Calculated properties

stannite Cu2CdSnS4 [I-42m], +3.6% uniaxial strain along [100]; r2SCAN (remark: without LO-TO splitting); highest phonon wavenumber at q = 0 (without LO–TO splitting): 342 cm^-1
calcium ruthenium nitride (Ca4RuN4) [P-1]; PET-OMat-S (machine-learned potential) (remark: without LO-TO splitting); highest phonon wavenumber at q = 0 (without LO–TO splitting): 707 cm^-1
InRh2Si [P4/mmm], on the lattice of MgRh2Si; optPBE-vdW; N(E) within ~0.2 eV of EF: 0.511 states/eV per atom; Fermi-surface average of vF: 4.143 10⁵ m/s
cobalt disilicide [I4/mcm]; LDA; mean atomic volume: 12 Å^3/atom [observed: CoSi2 (Fm-3m): volume = 12.87 Å³/atom (diffraction)]
intermetallic CoPt8 [I4/mmm]; r2SCAN (remark: doubtful: two programs disagree under PBEsol); heat of formation: -0.1 eV per atom
tungsten aluminum oxide (WAlO4) [C2/m], (010) plane strained biaxially by -0.5%; r2SCAN; minimum optical phonon frequency ω_min at the Γ point (imaginary modes negative): 154.0 cm^-1
HfSnS2Te2 [P-3m1]; rVV10; mean atomic volume: 27 Å^3/atom
scandium aluminum nitride (Sc6AlN7) [I4/mmm]; PET-OMAD-S (machine-learned potential); stiffness matrix element C44: 169.5 GPa; Poisson's ratio (Voigt–Reuss–Hill average): 0.171; longitudinal wave velocity of the polycrystalline aggregate: 9.771 km/s; transverse elastic wave velocity in the polycrystal: 6.157 km/s; Debye temperature from elastic constants: 912.9 K
Mo3S5Te [P31m]; LDA; mean atomic volume: 18 Å^3/atom
intermetallic HfIn2Zn [I-4m2]; HSE06; minimum optical phonon frequency ω_min at the Γ point (imaginary modes negative): 53.94 cm^-1
titanium niobium silicide (TiNb2Si6) [C222]; PBEsol (remark: without LO-TO splitting); highest phonon wavenumber at q = 0 (without LO–TO splitting): 407 cm^-1
MoWC2 [P63/mmc]; PBEsol; 300 K lattice-scattering resistivity in the basal plane: 33.32 μΩ·cm; phonon-limited resistivity along the c axis at room temperature: 28.09 μΩ·cm; EPC constant λ: 0.374; average distance an electron travels between collisions at room temperature: 6.846 nm
intermetallic Mg2Ni [I4/mcm]; TPSS; mean atomic volume: 17 Å^3/atom [observed: Mg2Ni (P6222): volume = 17.17 Å³/atom (diffraction)]
Sc2IrZn [Fm-3m]; LDA; N(E) within ~0.2 eV of EF: 0.549 states/eV per atom; Fermi-surface average of vF: 5.141 10⁵ m/s
Al4ScSb2P3 [P1]; GW (G0W0 from r2SCAN); theoretical band gap: 2.0 eV
Au2Sc2Sr3O5Se2 [I4/mmm]; HSE06; theoretical lowest direct bandgap: 1.437 eV